Computed values

## LaSc3Co4Ge2Si2 [I4mm]
DFT (LDA) results
density of states within about 0.4 eV of the Fermi level: 0.802 states/eV per atom

## Cd2PbSiBi4 [I-42m]
PET-OMat-S (machine-learned potential) results
energy of formation: 0.20 eV/atom

## ScNiLiAl [F-43m]
MACE-MPA-0 (machine-learned potential) results
bulk modulus: 81 GPa

## Ca5MnSe6 [C2/m]
DFT-PBEsol results
remark: doubtful
mean electron mass: 0.46 m_e

## Co7Ge [Fm-3m]
PET-OMat-S (machine-learned potential) results
bulk modulus: 140 GPa

## WNb2Ge2Si4 [C2/m], uniaxially strained by +3% along [001], zero transverse strain
DFT-PBEsol results
density of states within about 0.2 eV of the Fermi level: 0.282 states/eV per atom
energy relative to the unstrained cell: 15.39 meV/atom
uniaxial stress, positive in tension: 10.90 GPa

## Rb2HgSe2 [C2/m], on the lattice of Cs2HgSe2
GW (G0W0@HSE06) results
calculated smallest direct gap: 3.388 eV

## RuH3 [Pm-3m]
rSCAN results
density of states within about 0.2 eV of the Fermi level: 0.340 states/eV per atom
mean Fermi velocity: 5.897 10⁵ m/s

## rutile SnO2 [P42/mnm], sheared by +2.25% between the [110] and [001] axes
hybrid DFT (HSE06) results
mean distance to the nearest neighbour: 2.055 Å
shortest distance from Sn to its first shell of neighbours: 2.049 Å
longest distance from Sn to its first shell of neighbours: 2.076 Å

## TiNbMo14 [Cmmm]
DFT (r2SCAN) results
lattice constant a: 6.330 Å
lattice constant b: 8.958 Å
lattice constant c: 8.930 Å
density: 9.733 g/cm³
mean distance to the nearest neighbour: 2.723 Å

## Al3MoRu2 [P4/mmm], using the Ti3MoRu2 cell parameters
DFT (r2SCAN) results
elastic constant C33: 235.2 GPa
elastic constant C44: 98.43 GPa
Poisson's ratio (Hill average): 0.272
longitudinal speed of sound in a polycrystal: 6.026 km/s
transverse speed of sound in a polycrystal: 3.371 km/s
elastic Debye temperature: 454.1 K

## CaZrO3 [P4/mbm]
DFT-PBEsol results
energy of formation: -3.35 eV/atom
lab value: CaZrO3 (Pnma): formation enthalpy -1767 kJ/mol (298 K, Kubaschewski's thermochemical tables)